Computed values

Compound; Space group; System; Method; Volume [Å³ per atom]; measured
Y4S3O4; Amm2, #38; -; r2SCAN+D3(BJ); 17; -
Zr6ZnMgO2; Fm-3m, #225; -; PBEsol+U; 17; -
mercury telluride; P63/mmc, #194; -; r2SCAN; 29; HgTe (F-43m): volume 33.50 Å³/atom (diffraction)
Bi5Ti2S12; C2/m, #12; -; r2SCAN+rVV10; 24; -
zinc aluminate spinel; -; -; PET-MAD-S 1.6 (machine-learned potential); 9; volume 9.44 Å³/atom (diffraction)
ZrIn2F6; P-3m1, #164; -2.4% biaxial strain in the (0001) plane; r2SCAN+rVV10; 17; -
gallium niobate; F-43m, #216; -; MACE-MPA-0 (machine-learned potential); 26; GaNbO4 (C2): volume 12.59 Å³/atom (diffraction)
SnGeSeTe; R3m, #160; at 1 GPa; r2SCAN; 27; -